Calculated properties

PBE run on CuCrS₂ (copper chromium disulfide) (No. 160) finished: largest local magnetic moment (spin contribution) = 2.875 μ_B [experiment: ordered moment 2.37 μB (for Cr, by neutron diffraction)]
PBE run on AlGaInO₆Y (No. 146), tin atom occupying an indium lattice site (Sn_In), 1 in 4 finished: largest local magnetic moment (spin contribution) = 0.559 μ_B
LDA run on Ni₅Zr (No. 216), cobalt atom occupying a nickel lattice site (Co_Ni) (16-fold site), 1 in 20 finished: largest local magnetic moment (spin contribution) = 1.512 μ_B
r²SCAN run on Br₃F₃V₂, atomically thin sheet finished: largest local magnetic moment (spin contribution) = 1.651 μ_B
r²SCAN+rVV10 run on Br₄CdFe (No. 12) finished: largest local magnetic moment (spin contribution) = 3.598 μ_B
rVV10 run on BiI3-type ferric chloride, atomically thin sheet, 3 layers (remark: not the ground state) finished: largest local magnetic moment (spin contribution) = 3.815 μ_B
HSE06 run on Se₄VZr (No. 7) finished: largest local magnetic moment (spin contribution) = 1.613 μ_B
rev-vdW-DF2 run on CrSBr (chromium sulfide bromide) (No. 59), atomically thin sheet, 1 layer finished: largest local magnetic moment (spin contribution) = 2.885 μ_B
LDA run on ordered Mg₀.₅Hg₀.₅S (No. 160), nitrogen atom occupying a sulfur lattice site (N_S) (next to 1 Hg and 3 Mg), under +1.5% of biaxial strain in the (0001) plane ({111} on the underlying cubic axes), 25% N (remark: doubtful: differences from other cells or methods may come from unequal k-meshes, smearings or other settings) finished: largest local magnetic moment (spin contribution) = 0.293 μ_B
r²SCAN run on β-cesium chromium trichloride (remark: not the ground state) finished: largest local magnetic moment (spin contribution) = 3.405 μ_B [experiment: CsCrCl3 (phase not stated): ordered moment 3.2 μB (for Cr, neutron diffraction)]
LDA run on Bi₂MnTe₄ (No. 166) finished: largest local magnetic moment (spin contribution) = 4.083 μ_B [experiment: ordered moment 4.04 μB (for Mn, 10 K, neutron powder diffraction)]
PBE run on GeSi5N8 (Pm), neutral N vacancy (site 1 of 8), 28-atom cell finished: largest local magnetic moment (spin contribution) = 0.210 μ_B
LAK run on SnGeO4 (Cmmm), neutral Sn vacancy, 24-atom cell finished: largest local magnetic moment (spin contribution) = 0.711 μ_B
BLYP run on rutile nickel fluoride (remark: not the ground state) finished: largest local magnetic moment (spin contribution) = 1.711 μ_B [experiment: ordered moment 2 μB (tetragonal, for Ni, 23 K)]
PBEsol run on CoNaOTe (11-20) surface (No. 160), 4.9 Å film (remark: doubtful: the cells may differ in a second way, such as a distortion that only some of them made, so their differences needn't come from the stated change) finished: largest local magnetic moment (spin contribution) = 2.228 μ_B
PBEsol run on CeFeSi (No. 129) finished: largest local magnetic moment (spin contribution) = 0.185 μ_B